Crystal & Space group & System & lab value & Functional & Remark & Result \\
\hline
stannite Cu$_2$GeSe$_4$Zn & I$\bar{4}$2m & $\mathrm{P_{Se}}$, 1 in 16 & undoped Cu2GeSe4Zn (phase not stated): band gap 1.63 eV (direct) & DFT-HSE06 & - & computed maximum gap around the Fermi energy 0.663 eV; computed energy gap between occupied and unoccupied states 0.000 eV \\
O$_4$SnSr$_2$ & Cmce & $\mathrm{Cd_{Sn}}$, 1 in 4 & undoped O4SnSr2 (Cmce): optical gap 4.6 eV (roughly, at an unstated temperature, by optical absorption) & DFT-HSE06 & - & computed maximum gap around the Fermi energy 2.852 eV; computed energy gap between occupied and unoccupied states 0.530 eV; total spin moment m$_s$ of the cell 2 μB; largest single-site spin moment (m$_{max}$) 0.330 μB \\
BaLiP & P$\bar{6}$m2 & - & - & DD-PBE0 & - & computed maximum gap around the Fermi energy 1.400 eV; computed energy gap between occupied and unoccupied states 1.400 eV \\
Al$_2$In$_3$NP$_4$ & Cm & $\mathrm{Fe_{Al}}$ (next to 4 P), 1 in 6 & - & DFT-HSE06 & - & computed maximum gap around the Fermi energy 0.268 eV; computed energy gap between occupied and unoccupied states 0.268 eV; total spin moment m$_s$ of the cell 5 μB; largest single-site spin moment (m$_{max}$) 3.751 μB \\
C$_2$CrO$_6$Rb & R$\bar{3}$ & $\mathrm{Si_{C}}$, 1 in 8 & - & evGW@r²SCAN & - & computed maximum gap around the Fermi energy 6.483 eV; computed energy gap between occupied and unoccupied states 6.483 eV \\
Al$_8$As$_3$Sb$_5$ & Pm & neutral $\mathrm{As_{Sb}}$ (site 1 of 4), 64-atom cell & - & DFT-HSE06 & - & computed maximum gap around the Fermi energy 1.510 eV; computed energy gap between occupied and unoccupied states 1.510 eV \\
ilmenite-type CuO$_3$V & R$\bar{3}$ & - & - & r²SCAN+D3(BJ)-ATM & - & computed maximum gap around the Fermi energy 0.710 eV; computed energy gap between occupied and unoccupied states 0.710 eV \\
I$_2$O$_7$Ti & Cmc2$_1$ & neutral $\mathrm{I_{i}}$, 40-atom cell & - & DFT-r2SCAN & doubtful: the cells may differ in a second way, such as a distortion that only some of them made, so their differences needn't come from the stated change & computed maximum gap around the Fermi energy 1.617 eV \\
CsRb3Cd2Sn2 & Pm & neutral Sn vacancy (8-fold site), 32-atom cell & - & DFT-HSE06 & doubtful & computed maximum gap around the Fermi energy 0.292 eV; total spin moment m$_s$ of the cell 0.000 μB \\
GdFeO3-type O$_3$TiY & - & $\mathrm{Mg_{Y}}$, 1 in 8 & undoped O3TiY (Pnma): band gap 0.6 eV (single crystal, 4 K, absorption onset) & r²SCAN0 & - & computed maximum gap around the Fermi energy 2.762 eV; computed energy gap between occupied and unoccupied states 1.164 eV; total spin moment m$_s$ of the cell 7 μB; largest single-site spin moment (m$_{max}$) 0.747 μB \\
Al$_3$As$_7$Ga$_4$ & Imm2 & $\mathrm{Si_{As}}$ (site 4 of 7), 1 in 14 & - & DFT-HSE06 & - & computed maximum gap around the Fermi energy 1.495 eV; computed energy gap between occupied and unoccupied states 0.000 eV \\
La$_2$O$_6$VZn & R$\bar{3}$ & neutral vanadium antisite on the La site, 30-atom cell & - & DFT-r2SCAN & - & computed maximum gap around the Fermi energy 1.238 eV; computed energy gap between occupied and unoccupied states 0.244 eV \\
Br$_6$KNaPb$_2$ & R3 & $\mathrm{Sb_{Pb}}$ (site 1 of 2), 1 in 6 & - & DFT-HSE06 & - & computed maximum gap around the Fermi energy 2.175 eV; computed energy gap between occupied and unoccupied states 0.000 eV; total spin moment m$_s$ of the cell 1 μB; largest single-site spin moment (m$_{max}$) 0.508 μB \\
Br$_2$GeLa$_2$ & P$\bar{3}$m1 & $\mathrm{Sn_{Ge}}$, 1 in 7 & - & HSE06+D3(BJ) & - & computed maximum gap around the Fermi energy 0.541 eV; computed energy gap between occupied and unoccupied states 0.541 eV \\
Ga$_2$InP$_3$ & Pmn2$_1$ & - & - & DFT-HSE06 & - & computed maximum gap around the Fermi energy 2.069 eV; computed energy gap between occupied and unoccupied states 2.069 eV \\
TlHCl2 & P21/m & In substituting for Tl, 1 in 8 & - & DFT-HSE06 & - & computed maximum gap around the Fermi energy 3.883 eV; computed energy gap between occupied and unoccupied states 3.883 eV \\
Tl2ZrCl4Br2 & C2/m & S substituting for Br, 1 in 8 & - & DFT-PBEsol & - & computed maximum gap around the Fermi energy 2.135 eV; computed energy gap between occupied and unoccupied states 0.446 eV \\
CaMoN$_4$Sr$_2$ & Pmn2$_1$ & neutral $\mathrm{Sr_{i}}$, 32-atom cell & - & DD-PBE0 & - & computed maximum gap around the Fermi energy 2.236 eV; computed energy gap between occupied and unoccupied states 1.423 eV \\
BiLa$_3$O$_6$ & R$\bar{3}$ & $\mathrm{P_{O}}$ (site 2 of 2), 1 in 24 & - & DFT-HSE06 & - & computed maximum gap around the Fermi energy 2.284 eV; computed energy gap between occupied and unoccupied states 1.422 eV; total spin moment m$_s$ of the cell 1 μB; largest single-site spin moment (m$_{max}$) 0.543 μB \\
CuGeS$_7$Y$_3$ & P6$_3$ & $\mathrm{Se_{S}}$ (site 2 of 3), 1 in 28 & undoped CuGeS7Y3 (hexagonal, P63): band gap 2.12 eV (approximate value) & DD-RSH-CAM & - & computed maximum gap around the Fermi energy 3.169 eV; computed energy gap between occupied and unoccupied states 3.169 eV \\
Cd3In2O6 & R3m & - & - & DFT-r2SCAN & - & computed maximum gap around the Fermi energy 0.443 eV; computed energy gap between occupied and unoccupied states 0.443 eV \\
Pb3Cd3S5Se & P1 & neutral S-on-Pb antisite (site 2 of 3), 24-atom cell & - & DFT-HSE06 & - & computed maximum gap around the Fermi energy 1.870 eV; computed energy gap between occupied and unoccupied states 1.870 eV \\
AlAsSZn & R3m & $\mathrm{Cd_{Al}}$, 1 in 16 & - & DFT-HSE06 & doubtful: the k-mesh, or the interpolation on it, may be too coarse & computed maximum gap around the Fermi energy 1.661 eV; total spin moment m$_s$ of the cell 1 μB; largest single-site spin moment (m$_{max}$) 0.088 μB \\
α-O$_8$V$_2$Zn$_3$ & - & $\mathrm{Cd_{Zn}}$ (site 1 of 2), 1 in 6 & undoped O8V2Zn3 (Cmce): band gap 2.96 eV (powder, UV-vis absorption edge with integrating sphere) & DFT-HSE06 & - & computed maximum gap around the Fermi energy 4.505 eV; computed energy gap between occupied and unoccupied states 4.505 eV \\
rutile O$_2$Sn & - & - & band gap 3.5 eV (approximate) & DD-r²SCANH & - & computed maximum gap around the Fermi energy 4.020 eV; computed energy gap between occupied and unoccupied states 4.020 eV \\
FNbO$_4$Zr & P222$_1$ & $\mathrm{La_{Zr}}$, 1 in 4 & - & DFT-HSE06 & doubtful: the moment doesn't fit the electron count, so bands are partly filled on this k-mesh & computed maximum gap around the Fermi energy 4.519 eV; computed energy gap between occupied and unoccupied states 0.000 eV; total spin moment m$_s$ of the cell 0.500 μB; largest single-site spin moment (m$_{max}$) 0.076 μB \\
AsGa$_8$P$_7$ & Fmm2 & $\mathrm{In_{Ga}}$ (site 4 of 4), 1 in 24 & - & DFT-r2SCAN & - & computed maximum gap around the Fermi energy 1.805 eV; computed energy gap between occupied and unoccupied states 1.805 eV \\
FeF3 & I41/amd & Pb substituting for Fe, 1 in 8 & - & DFT-HSE06 & - & computed maximum gap around the Fermi energy 1.772 eV; computed energy gap between occupied and unoccupied states 1.330 eV; total spin moment m$_s$ of the cell 4 μB; largest single-site spin moment (m$_{max}$) 4.286 μB \\
skutterudite As$_3$Rh & - & $\mathrm{Co_{Rh}}$, 1 in 8 & - & N12-SX & - & computed maximum gap around the Fermi energy 0.269 eV; computed energy gap between occupied and unoccupied states 0.269 eV \\
AgAsCaO$_4$ & Cmcm & $\mathrm{Ge_{As}}$, 1 in 4 & - & DFT-r2SCAN & doubtful: a missing or small moment may come from starting with too little spin, or none & computed maximum gap around the Fermi energy 2.001 eV \\
As$_4$K$_7$Nb & Pmn2$_1$ & $\mathrm{Ca_{K}}$ (3-fold site), 1 in 14 & undoped As4K7Nb (Pmn21): band gap 1.8 eV & DFT-HSE06 & - & computed maximum gap around the Fermi energy 0.778 eV; computed energy gap between occupied and unoccupied states 0.703 eV; total spin moment m$_s$ of the cell 1 μB; largest single-site spin moment (m$_{max}$) 0.200 μB \\
As$_7$In$_8$P & Pmm2 & - & - & DFT-HSE06 & - & computed maximum gap around the Fermi energy 0.464 eV; computed energy gap between occupied and unoccupied states 0.464 eV \\